1. BaAg2Br8 [I422]: r2SCAN meta-GGA (remark: doubtful: it relaxed to a cell whose proportions differ from the given one's by over 8%) bulk elastic modulus 16 GPa
2. Sc6Sn2N [Fm-3m]: DFT (PBEsol) bulk elastic modulus 87 GPa
3. MnRe3Ga4Si4 [I4mm], -1.5% [110] uniaxial strain: PET-MAD-S 1.6 (machine-learned potential) atomic volume 13.2 Å³ per atom
4. GaAlNAs [P3m1], under 9 GPa pressure: r2SCAN+D3(BJ)-ATM atomic volume 15.2 Å³ per atom
5. MgZnHfTiN4 [P2/m], under biaxial strain of +2.4% in the (001) plane, other dimensions fixed: HSE06 hybrid DFT theoretical bandgap energy 1.82 eV
6. MgSnF6 [P312]: HSE06 hybrid DFT (remark: doubtful) harmonic mean of the directional hole effective masses 3.492 m₀
7. Ba2HFI2 [P-4m2], [110] axis strained by +1.6%, remaining dimensions unchanged: r2SCAN meta-GGA (remark: without LO-TO splitting) highest Γ-point phonon frequency 769 1/cm
8. LaIrAs2 [R-3m]: PET-MAD-S 1.6 (machine-learned potential) bulk elastic modulus 100 GPa
9. CdHg2MgTe4 [I-4]: DFT (PBEsol) lowest zone-centre optic mode frequency (negative when imaginary) 24.57 1/cm
10. MgCd2ZnTe4 [Pmm2]: DFT (PBEsol) isotropic aggregate V_P 3.416 km s⁻¹, speed of sound (shear waves, polycrystal) 1.689 km s⁻¹, Θ_D (elastic) 177.2 K
11. HfZr3GeSi [C2]: SG4 formation enthalpy -0.85 eV atom⁻¹
12. In2Ga2AlN5 [R3m]: DFT (PBEsol) atomic volume 12.8 Å³ per atom
13. LiAgCu [P3m1]: r2SCAN meta-GGA ρ 6.807 g cm⁻³, average distance from each atom to its closest neighbor 2.665 Å, a 2.748 Å, cell length c 6.651 Å, average nearest-neighbor distance at the 12-coordinate Li site 2.728 Å
14. Y2HfTi3Ir4 [C222], -0.8% uniaxial strain along [100]: PET-OMAD-S (machine-learned potential) E_strained − E_unstrained 0.578 meV/atom, uniaxial normal stress (compression negative) -1.154 GPa
15. Sn2PtS4Se2 [C2/m], -0.5% biaxial strain in the (100) plane: r2SCAN+D3(BJ) atomic volume 22.7 Å³ per atom
16. La3AlS [Pm-3m]: DFT (PBEsol) atomic volume 31.7 Å³ per atom
17. MgO2 [Pa-3]: DD-PBE0 theoretical minimum vertical band gap 8.505 eV [experimental value: MgO2 (Pa-3): optical gap = 4.41 eV (nanostructure, UV-Vis absorption)]
18. MgInAlO4 [R3m], +1% uniaxial strain along [0001]: PET-MAD-S 1.6+D3(BJ) (machine-learned potential) atomic volume 11.1 Å³ per atom
19. VRuCoSi3 [R3m], -1% biaxial strain in the (0001) plane: r2SCAN meta-GGA (remark: without LO-TO splitting) highest Γ-point phonon frequency 387 1/cm
20. ordered Ti0.2Zr0.8 [I4/m]: r2SCAN meta-GGA atomic volume 22.1 Å³ per atom
21. Ti2V4CN5 [P3m1]: HSE06 hybrid DFT theoretical bandgap energy 0.00 eV
22. AuInSe2 [R3m], fixed TlInSe2 cell: r2SCAN meta-GGA (remark: doubtful) mean Fermi velocity ⟨v_F⟩ 4.476 10⁵ m/s
23. CoPtNi2 [P4/mmm]: DFT (PBEsol) elastic constant C12 183.2 GPa, elastic constant C13 191.0 GPa, elastic constant C33 332.1 GPa, elastic constant C44 153.2 GPa, max. atomic spin moment m_s 1.825 μ_B, isotropic Poisson ratio (VRH) 0.295
24. YZnCuSi2 [I-4m2]: DFT-LDA DOS within ~0.2 eV of E_F 0.298 states/eV per atom